Computed values

AlCaAsO [P63mc], neutral native aluminum interstitial, simulation box of 32 atoms / HSE06 hybrid DFT / calculated width of the largest electronic gap close to EF 1.724 eV / calculated energy gap between occupied and unoccupied states 0.000 eV
Li2Ba2SbBi [P-6m2], substitutional arsenic on the bismuth site, 1 out of 4 / DD-RSH-CAM / calculated width of the largest electronic gap close to EF 1.241 eV / calculated energy gap between occupied and unoccupied states 1.241 eV
YScIn2N4 [P21/m], neutral N vacancy (next to 2 In, 2 Sc and 2 Y), 32-atom cell / HSE06 hybrid DFT / calculated width of the largest electronic gap close to EF 0.386 eV / calculated energy gap between occupied and unoccupied states 0.000 eV
Y2Sc3InN6 [P3m1], O substituting for N (site 2 of 6), 1 in 18 / HSE06 hybrid DFT / calculated width of the largest electronic gap close to EF 1.401 eV / calculated energy gap between occupied and unoccupied states 0.000 eV
Ga2InP3 [C2], neutral indium-on-gallium antisite defect (site 2 of 2), simulation box of 36 atoms / DD-r2SCANH / calculated width of the largest electronic gap close to EF 2.276 eV / calculated energy gap between occupied and unoccupied states 2.276 eV
ordered GeS0.5Se0.5 [P3m1], substitutional chlorine on the sulfur site (site 1 of 3), 1 out of 12 / HSE06 hybrid DFT / calculated width of the largest electronic gap close to EF 0.375 eV / calculated energy gap between occupied and unoccupied states 0.000 eV [experiment: undoped GeS0.5Se0.5 (alloy, Pnma): band gap 1.38 eV (polarised absorption and photoreflectance)]
ordered Rb0.5Li0.5Br [Immm], neutral lithium-site vacancy, simulation box of 40 atoms / PBEsol+SOC / calculated width of the largest electronic gap close to EF 3.647 eV / calculated energy gap between occupied and unoccupied states 0.376 eV
Ba2P7Br [P21/m], substitutional arsenic on the phosphorus site (site 5 of 5), 1 out of 28 / HSE06 hybrid DFT / calculated width of the largest electronic gap close to EF 2.279 eV / calculated energy gap between occupied and unoccupied states 2.279 eV